Ag2ZnSnS4 [Pc], +0.75% biaxial strain in the (001) plane by HSE => calculated E<sub>g</sub> 1.8 eV
YSeF [P6<sub>3</sub>mc, #186], on the lattice of BiSeF by DD-r2SCANH => calculated E<sub>g</sub> 4.3 eV
TlCu2InCl6 [R-3], at 1 GPa by r²SCAN => calculated E<sub>g</sub> 1.7 eV
sodium yttrium bismuth oxide (NaYBi<sub>2</sub>O<sub>6</sub>) [R3, #146], on the lattice of NaScBi2O6 by HSE => calculated E<sub>g</sub> 2.0 eV
NaNbOCl<sub>4</sub> [C2, #5] by HSE06+D3(BJ) => calculated E<sub>g</sub> 3.6 eV
vanadium tantalum niobium carbide (VTa<sub>2</sub>NbC<sub>4</sub>) [Pmmm, #47] by r²SCAN => calculated E<sub>g</sub> 0.0 eV
HfNiSi [Pnma], on the lattice of HfPtSi by GGA-PBEsol => calculated E<sub>g</sub> 0.0 eV
hafnium zirconium tin carbide (HfZrSnC) [P6<sub>3</sub>mc, #186] by TPSS => calculated E<sub>g</sub> 0.0 eV
Ni2Ag3 [R-3m] by GGA-PBEsol => calculated E<sub>g</sub> 0.0 eV
strontium zinc oxide (SrZnO<sub>2</sub>) [R-3m, #166], -2.4% biaxial strain in the (0001) plane by LC-ωPBE => calculated E<sub>g</sub> 9.3 eV [observed: SrZnO2 (Pnma): band gap 3.95 eV (nanostructure, optical absorption edge)]
Ga2AlP2Sb [I-4m2] by LDA => calculated E<sub>g</sub> 0.5 eV
Nb<sub>4</sub>RuMo<sub>3</sub> intermetallic [P4/mmm, #123] by HISS => calculated E<sub>g</sub> 0.0 eV
cubic InN, -0.8% biaxial strain in the (001) plane by SCAN0 => calculated E<sub>g</sub> 1.4 eV [observed: unstrained InN (zincblende, F-43m): band gap 0.61 eV (direct)]
scandium copper oxide (ScCuO<sub>2</sub>) [P-42<sub>1</sub>m, #113] by GW (G₀W₀@r2SCAN) => calculated E<sub>g</sub> 1.8 eV [observed: ScCuO2 (3-layer polytype, R-3m): optical gap 3.88 eV (powder, UV-vis absorption spectra)]
HfZr3Ag2 [P4mm] by GGA-PBEsol => calculated E<sub>g</sub> 0.0 eV
Nb2WMo [Cmm2] by HSE => calculated E<sub>g</sub> 0.0 eV